Formula & Symmetry & Case & Method & Remark & Result & measured \\
\hline
Nb2O5 & #139 & - & HSE06@PBE & - & calculated E_g (direct) 2.915 eV & Nb2O5 (orthorhombic, Pbam): band gap 3.5 eV \\
Co2Cu3Al5 & #123 & same cell size and shape as Pt2Cu3Al5 & r²SCAN & - & maximum local spin moment 0.941 Bohr magnetons & - \\
LaGdO2S & #156 & +1.5% strain applied along the [11-20] axis & GGA-PBE & - & cell parameter a 3.971 Å; c lattice constant 6.788 Å; calculated density 6.388 g/cc; nearest-neighbor distance averaged over all atoms 2.458 Å; minimum first-shell distance around La 2.392 Å; d_max from La to its first coordination shell 2.415 Å & - \\
ordered CuGa0.5Al0.5O2 & #164 & - & GGA-PBEsol & - & calculated band-gap energy 1.36 eV & CuGa0.5Al0.5O2 (alloy, R-3m): band gap 2.84 eV (optical absorption) \\
BeO & #216 & +0.8% equibiaxial strain in (111) & Tersoff (force field) & - & V/N 7.5 Å3/atom & unstrained BeO (P63mc): volume 6.90 Å³/atom (diffraction) \\
WMo2 & #69 & - & GGA-PBE & - & mean density of states in a window of roughly ±0.2 eV centred on E_F 0.582 states/eV per atom & - \\
Sn5SbAs6 & #8 & - & PET-OMAD-S (machine-learned potential) & - & V/N 24.6 Å3/atom & - \\
VAs2 & P6222 & - & GGA-PBEsol & - & mean density of states in a window of roughly ±0.2 eV centred on E_F 0.752 states/eV per atom & - \\
CoNiSi & #216 & same cell size and shape as PtNiSi & r²SCAN & - & magnetic moment per atom 0.74 Bohr magnetons per atom & - \\
Ti3Se4Te2 & - & two-dimensional structure & LDA & - & mean density of states in a window of roughly ±0.2 eV centred on E_F 0.394 states/eV per atom & - \\
MnBr2 & - & two-dimensional structure & GGA-PBEsol & - & calculated band-gap energy 1.53 eV & - \\
hexagonal-diamond Ge & - & (0001) in-plane biaxial strain of +2.4%, no out-of-plane cell relaxation & PET-MAD-S 1.6 (machine-learned potential) & without LO-TO splitting & top zone-centre optical mode 279 cm⁻¹ & unstrained Ge (4-layer polytype, P63/mmc): highest zone-centre phonon 299 cm⁻¹ (powder, Raman) \\
MnInAl & #69 & -1.6% equibiaxial strain in (010) & GGA-PBEsol & - & V/N 17.3 Å3/atom & - \\
MnCoNi6 & P4/mmm & -0.5% uniaxial strain along [001] & GGA-PBE & - & average lateral strain 0.180 % & - \\
Li2O & #224 & - & vdW-DF-C09 & doubtful: the cell is unstable against strain in DFT & C11 44.11 GPa; C12 52.29 GPa; C44 31.35 GPa & - \\
GaAl2P3 & #21 & - & PET-MAD-S 1.6+D3(BJ) (machine-learned potential) & - & V/N 20.1 Å3/atom & - \\
CaH2 & #225 & - & GGA-PBE & without LO-TO splitting & top zone-centre optical mode 930 cm⁻¹ & - \\
LiAgH2 & #31 & - & GGA-PBE & - & lowest zone-center optical phonon frequency (negative if imaginary) 54.94 cm⁻¹; mean electronic dielectric constant ε_∞ 6.368; long-wavelength index of refraction (isotropic average) 2.523 & - \\
Zn4WO7 & #216 & -2% equibiaxial strain in (111) & SevenNet-l3i5 (machine-learned potential) & - & E_strain 6.587 meV/atom; half-trace of the in-plane stress tensor (compression negative) -3.830 GPa & - \\
SnPtS4 & P-3m1 & +1.5% biaxial strain in the (0001) plane & PBE+D3(BJ) & - & relative change in the (0001) interplanar spacing -2.361 % & - \\
α-quartz SiO2 & - & - & rigid-ion Morse (force field) & - & V/N 12.7 Å3/atom & volume 12.58 Å³/atom (diffraction) \\
Cs4SnPCl3 & #187 & - & PET-MAD-S 1.6 (machine-learned potential) & without LO-TO splitting & top zone-centre optical mode 382 cm⁻¹ & - \\
GeSi5C6 & #8 & - & HSE06@PBE & - & calculated E_g (direct) 2.530 eV & - \\
BaAl2ZrO6 & #11 & - & HSE06@PBE & - & calculated band-gap energy 4.08 eV & - \\
rhombohedral Sb & R-3m & +1.2% biaxial strain in the (0001) plane & r²SCAN & - & calculated band-gap energy 0.00 eV & unstrained Sb (amorphous): band gap 0.1 eV \\
Ga2AlPAs2 & C2 & - & MACE-MPA-0 (machine-learned potential) & - & lowest zone-center optical phonon frequency (negative if imaginary) 82.62 cm⁻¹ & - \\
tetragonal SrTiO3 & - & - & MACE-MPA-0 (machine-learned potential) & - & energy difference ΔE with respect to the P63/mmc phase -42.61 meV/atom & - \\
SnMgSiGeN4 & #8 & - & mBJ & - & calculated band-gap energy 1.90 eV & - \\
ordered W0.5Mo0.5S1.75Se0.25 & #6 & -2% strain applied along the [010] axis & GFN1-xTB (tight binding) & doubtful & average electron effective mass 0.92 m_0 & - \\
InTe & #187 & (0001) in-plane biaxial strain of +1.5%, no out-of-plane cell relaxation & PBE0 & - & calculated E_g (direct) 1.208 eV & unstrained InTe (I4/mcm): band gap 0.22 eV (polycrystal, optical absorption) \\
SiC & R-3m & - & PBE+D4 & - & C33 515.6 GPa; C44 127.4 GPa; VRH Poisson's ratio 0.165; polycrystalline P-wave velocity 11.79 km s⁻¹; transverse elastic wave velocity in the polycrystal 7.463 km s⁻¹; Debye temperature (elastic) 1104 K & SiC (3C, F-43m): Debye temperature 1200 K (300 K); SiC (phase not stated): Poisson's ratio 0.19 (ceramic, sintered), longitudinal speed of sound 11.94 km/s (typical polycrystalline ceramic, density 3.16 g/cm3), transverse speed of sound 7.49 km/s \\
rock-salt BaS & #225 & - & LDA & without LO-TO splitting & top zone-centre optical mode 153 cm⁻¹ & highest zone-centre phonon 150 cm⁻¹ (infrared reflection TO mode) \\